Calculations on Cu3TaS2Te2 (Cmm2, orthorhombic) (uniaxial strain ε = +3% along [010]) with r2SCAN yield an a-axis lattice constant of 7.934 Å, a lattice parameter b of 8.547 Å, a unit-cell parameter c of 5.665 Å, a density ρ of 5.973 g cm⁻³, a mean distance to the closest neighbouring atom of 2.397 Å and a shortest S–X distance (X in the first shell) of 2.305 Å.

With HSE06, we obtain for K2BrClF2 (I4mm) an a-axis lattice constant of 3.841 Å, a unit-cell parameter c of 19.50 Å, a density ρ of 2.672 g cm⁻³, a mean distance to the closest neighbouring atom of 2.418 Å and an average distance from Br to its 2 nearest neighbors of 2.263 Å.

With r2SCAN, we obtain for Ba2LaNbO6 (I4/m, tetragonal) an a-axis lattice constant of 6.076 Å, a unit-cell parameter c of 8.764 Å, a density ρ of 6.185 g cm⁻³, a mean distance to the closest neighbouring atom of 2.195 Å and an average distance from Ba to its 8 nearest neighbors of 2.910 Å.

Calculations on MgZn3S3Se (Amm2, orthorhombic) with r2SCAN yield an a-axis lattice constant of 3.905 Å, a lattice parameter b of 7.822 Å, a unit-cell parameter c of 11.06 Å, a density ρ of 3.888 g cm⁻³, a mean distance to the closest neighbouring atom of 2.358 Å and an average distance from S to its 4 nearest neighbors of 2.375 Å.

With r2SCAN, we obtain for GaAlNP (P3m1, trigonal) (uniaxial strain ε = +3% along [0001]) an a-axis lattice constant of 3.490 Å, a unit-cell parameter c of 5.973 Å, a density ρ of 3.734 g cm⁻³, a mean distance to the closest neighbouring atom of 2.049 Å, a shortest P–X distance (X in the first shell) of 2.274 Å and a maximum distance from P to its first-shell neighbors of 2.388 Å.

Calculations on pyrophyllite dehydroxylate (Al2Si4O11) (uniaxial strain ε = +1.5% along [010]) with r2SCAN+D3(BJ) yield an a-axis lattice constant of 5.173 Å, a lattice parameter b of 5.264 Å, a unit-cell parameter c of 9.365 Å, a density ρ of 2.596 g cm⁻³, a mean distance to the closest neighbouring atom of 1.631 Å and a shortest Si–X distance (X in the first shell) of 1.611 Å. Measurements on Al2Si4O11 (P-1) find a = 5.191 Å (powder X-ray diffraction, on the paper's own axes).

Calculations on Cs2AuAs (Cmcm, orthorhombic) (at a pressure of 4 GPa) with r2SCAN yield an a-axis lattice constant of 10.61 Å, a lattice parameter b of 7.658 Å, a unit-cell parameter c of 6.228 Å, a density ρ of 7.055 g cm⁻³, a mean distance to the closest neighbouring atom of 3.017 Å and a shortest As–X distance (X in the first shell) of 2.485 Å.

With r2SCAN, we obtain for NbAlC (P4/nmm, tetragonal) an a-axis lattice constant of 3.163 Å, a unit-cell parameter c of 7.856 Å, a density ρ of 5.573 g cm⁻³ and a mean distance to the closest neighbouring atom of 2.065 Å.

Calculations on Zn6S2Se3Te (P3m1, trigonal) with r2SCAN yield an a-axis lattice constant of 3.990 Å, a unit-cell parameter c of 19.67 Å, a density ρ of 5.027 g cm⁻³ and a mean distance to the closest neighbouring atom of 2.412 Å.

Calculations on ScNi2Si2 (I4/mmm, tetragonal) with PBEsol yield an a-axis lattice constant of 3.773 Å, a unit-cell parameter c of 9.527 Å, a density ρ of 5.351 g cm⁻³ and a mean distance to the closest neighbouring atom of 2.382 Å. When it is measured, a = 3.806, c = 9.579 Å (tetragonal).

Calculations on CaSnO2S (P4mm, tetragonal) with r2SCAN yield an a-axis lattice constant of 3.849 Å, a unit-cell parameter c of 5.794 Å, a density ρ of 4.311 g cm⁻³ and a mean distance to the closest neighbouring atom of 2.187 Å.

Calculations on Be2CdZn2S5 (R3m, rhombohedral) (at a pressure of 4 GPa) with r2SCAN yield an a-axis lattice constant of 3.650 Å, a unit-cell parameter c of 45.91 Å, a density ρ of 3.964 g cm⁻³, a mean distance to the closest neighbouring atom of 2.185 Å, a shortest Be–X distance (X in the first shell) of 2.048 Å and a maximum distance from Be to its first-shell neighbors of 2.195 Å.

Calculations on Rb2K3AgO2Te (Pmm2, orthorhombic) (under biaxial strain of +1% in the (100) plane) with r2SCAN yield an a-axis lattice constant of 5.343 Å, a lattice parameter b of 5.579 Å, a unit-cell parameter c of 9.684 Å, a density ρ of 3.197 g cm⁻³, a mean distance to the closest neighbouring atom of 2.606 Å and a shortest K–X distance (X in the first shell) of 2.689 Å.

With r2SCAN, we obtain for RuPtO4 (Cmmm, orthorhombic) (under biaxial strain of +2.4% in the (001) plane) an a-axis lattice constant of 6.536 Å, a lattice parameter b of 6.545 Å, a unit-cell parameter c of 3.083 Å, a density ρ of 9.070 g cm⁻³, a mean distance to the closest neighbouring atom of 1.984 Å and a shortest Ru–X distance (X in the first shell) of 1.974 Å.

Calculations on MgTa3B8 (P6/mmm) with r2SCAN yield an a-axis lattice constant of 3.075 Å, a unit-cell parameter c of 13.54 Å, a density ρ of 9.785 g cm⁻³ and a mean distance to the closest neighbouring atom of 1.995 Å.

Calculations on Fr2ZnF5 (P4/mmm, tetragonal) (uniaxial strain ε = -2% along [110]) with r2SCAN yield an a-axis lattice constant of 6.554 Å, a unit-cell parameter c of 4.198 Å, a density ρ of 5.586 g cm⁻³, a mean distance to the closest neighbouring atom of 2.227 Å, a shortest Fr–X distance (X in the first shell) of 3.134 Å and a maximum distance from Fr to its first-shell neighbors of 3.277 Å.

Calculations on MgCdZnO3 (P21/m) with r2SCAN yield an a-axis lattice constant of 5.493 Å, a lattice parameter b of 3.085 Å, a unit-cell parameter c of 7.591 Å, a density ρ of 6.457 g cm⁻³, a mean distance to the closest neighbouring atom of 2.134 Å and a β (conventional cell) of 90.20 °.

Calculations on ordered Si0.5Ge0.25Sn0.25 (P3m1, trigonal) with r2SCAN yield an a-axis lattice constant of 4.078 Å, a unit-cell parameter c of 13.44 Å, a density ρ of 4.246 g cm⁻³ and a mean distance to the closest neighbouring atom of 2.433 Å.

Calculations on TiPtS2Se2 (P3m1, trigonal) (uniaxial strain ε = -2% along [1-100]) with r2SCAN+D3(BJ) yield an a-axis lattice constant of 3.508 Å, a unit-cell parameter c of 11.38 Å, a density ρ of 6.290 g cm⁻³, a mean distance to the closest neighbouring atom of 2.434 Å, a shortest Se–X distance (X in the first shell) of 2.464 Å and a maximum distance from Se to its first-shell neighbors of 2.580 Å.

With r2SCAN, we obtain for In5NP3As (Imm2) an a-axis lattice constant of 4.094 Å, a lattice parameter b of 4.095 Å, a unit-cell parameter c of 28.45 Å, a density ρ of 5.264 g cm⁻³ and a mean distance to the closest neighbouring atom of 2.467 Å.

Calculations on InGa3P2As2 (P-4m2, tetragonal) with r2SCAN yield an a-axis lattice constant of 3.994 Å, a unit-cell parameter c of 11.41 Å, a density ρ of 4.887 g cm⁻³ and a mean distance to the closest neighbouring atom of 2.432 Å.

Calculations on InAlPSb (Pmm2, orthorhombic) with r2SCAN yield an a-axis lattice constant of 4.212 Å, a lattice parameter b of 4.285 Å, a unit-cell parameter c of 6.040 Å, a density ρ of 4.486 g cm⁻³, a mean distance to the closest neighbouring atom of 2.530 Å and a shortest P–X distance (X in the first shell) of 2.443 Å.

With HSE06, we obtain for orthorhombic cesium lead tribromide (Pnma, orthorhombic) an a-axis lattice constant of 10.00 Å, a lattice parameter b of 4.635 Å, a unit-cell parameter c of 17.08 Å, a density ρ of 4.864 g cm⁻³ and a mean distance to the closest neighbouring atom of 3.126 Å. Measurements on CsPbBr3 (Pnma) find a = 5.874 Å (perovskite, on the paper's own axes) and a density of 4.86 g/cm³ (orthorhombic).

With PBEsol, we obtain for GaAl6P4As3 (R3m, rhombohedral) (under biaxial strain of +1% in the (11-20) plane) an a-axis lattice constant of 3.950 Å, a unit-cell parameter c of 68.02 Å, a density ρ of 3.171 g cm⁻³, a mean distance to the closest neighbouring atom of 2.399 Å, a shortest Al–X distance (X in the first shell) of 2.382 Å and a maximum distance from Al to its first-shell neighbors of 2.472 Å.

Calculations on GaAl2BP4 (R3m) (-2.4% biaxial strain in the (0001) plane) with r2SCAN yield an a-axis lattice constant of 3.627 Å, a unit-cell parameter c of 37.12 Å, a density ρ of 3.044 g cm⁻³, a mean distance to the closest neighbouring atom of 2.192 Å, a shortest Al–X distance (X in the first shell) of 2.286 Å and a maximum distance from Al to its first-shell neighbors of 2.373 Å.

With r2SCAN, we obtain for Ti4N2AsSb (P-6m2, hexagonal) an a-axis lattice constant of 3.220 Å, a unit-cell parameter c of 12.17 Å, a density ρ of 6.324 g cm⁻³ and a mean distance to the closest neighbouring atom of 2.279 Å.

With HSE06, we obtain for HgZnSeS (Cc) an a-axis lattice constant of 8.232 Å, a lattice parameter b of 8.229 Å, a unit-cell parameter c of 7.040 Å, a density ρ of 6.433 g cm⁻³, a mean distance to the closest neighbouring atom of 2.438 Å and a β (conventional cell) of 125.3 °.

Calculations on Cu2Al (P-3m1, trigonal) with PBEsol yield an a-axis lattice constant of 4.108 Å, a unit-cell parameter c of 5.033 Å, a density ρ of 6.958 g cm⁻³ and a mean distance to the closest neighbouring atom of 2.483 Å.

Calculations on FrOsF6 (R-3m, rhombohedral) with HSE06 yield an a-axis lattice constant of 8.273 Å, a unit-cell parameter c of 8.387 Å, a density ρ of 5.284 g cm⁻³ and a mean distance to the closest neighbouring atom of 2.053 Å.

Calculations on hexagonal barium bromide (uniaxial strain ε = +1.5% along [1-100]) with r2SCAN yield an a-axis lattice constant of 8.627 Å, a unit-cell parameter c of 4.861 Å, a density ρ of 4.775 g cm⁻³, a mean distance to the closest neighbouring atom of 3.322 Å, a shortest Br–X distance (X in the first shell) of 3.227 Å and a maximum distance from Br to its first-shell neighbors of 3.930 Å. Experimentally, unstrained BaBr2 (Pnma) has a density of 4781 kg/m³, or 4.781 g/cm³ (297 K).

Calculations on FrBiF6 (R-3, rhombohedral) with r2SCAN (remark: doubtful: two programs disagree under PBEsol) yield an a-axis lattice constant of 8.080 Å.

With r2SCAN+D3(BJ), we obtain for AlSiS (R-3m, rhombohedral) an a-axis lattice constant of 3.688 Å, a unit-cell parameter c of 32.45 Å, a density ρ of 2.271 g cm⁻³, a mean distance to the closest neighbouring atom of 2.321 Å, a shortest S–X distance (X in the first shell) of 2.335 Å and a maximum distance from S to its first-shell neighbors of 2.335 Å.